Computed values

* Y₂MgO₄ (space group P4/mmm): r2SCAN meta-GGA atomic volume 13.6 A^3/atom
* ScSnSbS5 (space group C2/m): r²SCAN+rVV10 atomic volume 23.5 A^3/atom
* Zr₂SnO₅ (space group Pnma): r²SCAN+rVV10 atomic volume 13.2 A^3/atom
* Cu₅MgO₈ (space group P1̄): r2SCAN meta-GGA atomic volume 10.2 A^3/atom
* CuTaWO7 (space group P21/c): r²SCAN+rVV10 atomic volume 11.1 A^3/atom
* PtInSi₂ (space group P2/m): r2SCAN meta-GGA atomic volume 19.5 A^3/atom
* ZnGeF4 (space group P-1): r2SCAN meta-GGA atomic volume 14.0 A^3/atom
* Al₃SbO₆ (space group Cmc2₁): r2SCAN meta-GGA atomic volume 11.6 A^3/atom
* Tl₂MnF₆ (space group F4̄3m): HSE06 hybrid DFT atomic volume 17.5 A^3/atom
* Sr₃VSb₃ (space group C2/m): HSE06 hybrid DFT atomic volume 35.5 A^3/atom
* KAlBi (space group Pbcm): r2SCAN meta-GGA atomic volume 34.2 A^3/atom
* wurtzite BeO (space group P63mc): r2SCAN meta-GGA atomic volume 6.8 A^3/atom [expt.: volume 6.90 Å³/atom (diffraction)]
* GdRuO₄ (space group Pc): r2SCAN meta-GGA atomic volume 12.3 A^3/atom
* MgZr2SnO6 (space group P63/mcm): r²SCAN+rVV10 atomic volume 14.8 A^3/atom
* 6H-perovskite Ba₃BiIr₂O₉: r2SCAN meta-GGA atomic volume 15.1 A^3/atom [expt.: volume 15.17 Å³/atom (diffraction)]
* TiF4 (space group Fdd2): r²SCAN+rVV10 atomic volume 12.1 A^3/atom
* Cs₈PtAu₆ (space group Fm3̄m): r2SCAN meta-GGA atomic volume 51.6 A^3/atom
* Pd₇Te (space group Fm3̄m): r2SCAN meta-GGA atomic volume 15.7 A^3/atom
* In5As3N2 (space group P21), no spin: r²SCAN+rVV10 atomic volume 22.5 A^3/atom
* LaHg₂ (space group P6/mmm): r2SCAN meta-GGA atomic volume 26.5 A^3/atom [expt.: volume 25.83 Å³/atom (diffraction)]
* NiB₃ (space group Pm3̄): r2SCAN meta-GGA atomic volume 7.7 A^3/atom
* FeIr (space group R3̄m): r2SCAN meta-GGA atomic volume 13.3 A^3/atom
* La₂CoTiAsN₃ (space group P4/nmm): r2SCAN meta-GGA atomic volume 15.6 A^3/atom
* La2Mg2Te5 (space group Pnma): r²SCAN+rVV10 atomic volume 31.1 A^3/atom